{"compound": "ordered Zr₀.₅Ti₀.₅WN(010) surface", "space_group": "Amm2, No. 38", "system": "3.5 Å film", "method": "r²SCAN", "remark": "doubtful: it includes the strain energy of another functional's geometry", "surface formation energy [J m-2]": 2.60}
{"compound": "Na₄RuPtSb₄", "space_group": "P-1, No. 2", "system": "neutral vacant antimony site, 30-atom cell, from the pure elements", "method": "BLYP", "remark": "doubtful: it includes the strain energy of another functional's geometry", "formation energy E_f [eV]": 0.75}
{"compound": "ordered InP₀.₆As₀.₄(11-20) surface", "space_group": "R3m, No. 160", "system": "6.3 Å film", "method": "GGA-PBEsol", "ionization potential (IP) [eV]": 5.08}
{"compound": "GaBAs₂(11-20) surface", "space_group": "R3m, No. 160", "system": "3.7 Å film", "method": "GGA-PBE", "surface formation energy [J m-2]": 0.33}
{"compound": "GeSi3", "space_group": "Cmcm", "system": "(001) surface, 7.8 Å film, hydrogen-capped", "method": "revTPSS", "computed energy band gap [eV]": 1.23}
{"compound": "ordered Si₀.₅Sn₀.₅(0001) surface", "space_group": "P-6m2, No. 187", "system": "20.9 Å film, hydrogen-capped", "method": "HSE06@PBE", "computed energy band gap [eV]": 0.74}
{"compound": "Ru (elemental ruthenium)", "space_group": "Fm-3m, No. 225", "system": "(001) face, 15.2 Å film", "method": "GGA-PBE", "computed energy band gap [eV]": 0.00, "experimental value": "bulk Ru (P63/mmc): band gap 0 eV (a metal, no gap)"}
{"compound": "Sr₂CaMgC₄O₁₂", "space_group": "Pm, No. 6", "method": "GGA-PBE", "bulk modulus B [GPa]": 68}
{"compound": "WSSe", "space_group": "P-6m2, No. 187", "system": "phosphorus atom occupying a selenium lattice site, 1 in 8", "method": "LDA", "remark": "doubtful: it includes the strain energy of another functional's geometry", "ΔE_sub [eV]": 1.16}
{"compound": "sanmartinite (zinc tungsten oxide)", "system": "(001) face, 7.5 Å film", "method": "GGA-PBEsol", "ionization potential (IP) [eV]": 7.61}
{"compound": "LiZrSiP(100) surface", "space_group": "P4/nmm, No. 129", "system": "5.3 Å film", "method": "GGA-PBE", "vacuum work function [eV]": 4.11}
{"compound": "Ni₂Cu₃", "space_group": "R-3m, No. 166", "method": "PET-OMat-S (machine-learned potential)", "volume per atom [A^3/atom]": 11.3}
{"compound": "In₄P₃N", "space_group": "P-43m, No. 215", "system": "neutral phosphorus on the indium site, 32-atom cell", "method": "GGA-PBE", "density of states within about 0.4 eV of the Fermi energy [states/eV per atom]": 0.065}
{"compound": "GaSBr", "system": "arsenic atom occupying a sulfur lattice site in a sheet, 8.33% As", "method": "PBEsol+D3(BJ)", "remark": "doubtful", "vacuum work function [eV]": 5.97}
{"compound": "Zr₂N", "space_group": "P4₂/mnm, No. 136", "system": "sulfur atom occupying a nitrogen lattice site, 1 in 8", "method": "MACE-MPA-0 (machine-learned potential)", "ΔE_sub [eV]": 1.49}
{"compound": "InGaO₃", "space_group": "R-3, No. 148", "method": "SevenNet-l3i5 (machine-learned potential)", "ΔEf [eV/atom]": -1.67}
{"compound": "ordered KTa₀.₅Nb₀.₅O₃", "space_group": "I4mm, No. 107", "method": "r²SCAN", "remark": "doubtful: the cell and its end members may not have kept one structure", "mixing energy relative to KNbO₃ and KTaO₃ in the P4mm structure [meV per atom]": 2.323}
{"compound": "scheelite lanthanum orthoniobate", "system": "neutral vacant lanthanum site, 24-atom cell", "method": "LDA", "M_tot per cell [Bohr magnetons]": 3, "maximum local spin moment [Bohr magnetons]": 0.272}
{"compound": "CoAl", "system": "(001) film, about 12 Å thick (on the ordered crystal's own axes), with Ti for the outermost Al", "method": "GGA-PBEsol", "mean nearest-neighbour distance [Å]": 2.423, "thickness d from the bottommost to the topmost atom [Å]": 10.24, "distance from a substituent to the closest unsubstituted atom of the slab [Å]": 2.400}
{"compound": "double perovskite Ca₂ZnWO₆", "method": "vdW-DF-C09", "remark": "doubtful", "conduction-band effective mass [m_e]": 1.36}
{"compound": "ordered Hf₀.₅Zr₀.₅SnN₂Cl₂", "system": "2D slab", "method": "LAK", "remark": "doubtful", "CBM depth below vacuum [eV]": 5.29}
{"compound": "cuprite dicopper oxide(111) surface", "system": "7.3 Å film", "method": "HSE06", "computed energy band gap [eV]": 2.00, "experimental value": "bulk Cu2O (Pn-3m): band gap 2.17 eV (300 K, direct)"}
{"compound": "zinc-blende aluminum monophosphide(110) surface", "system": "7.7 Å film", "method": "GGA-PBEsol", "CBM depth below vacuum [eV]": 4.48}
{"compound": "zinc-blende InSb", "space_group": "F-43m", "system": "(110) surface, 13.8 Å film", "method": "rSCAN", "ionization potential (IP) [eV]": 4.79, "experimental value": "ionisation energy 4.77 eV (single crystal, (110) face, photoelectric threshold)"}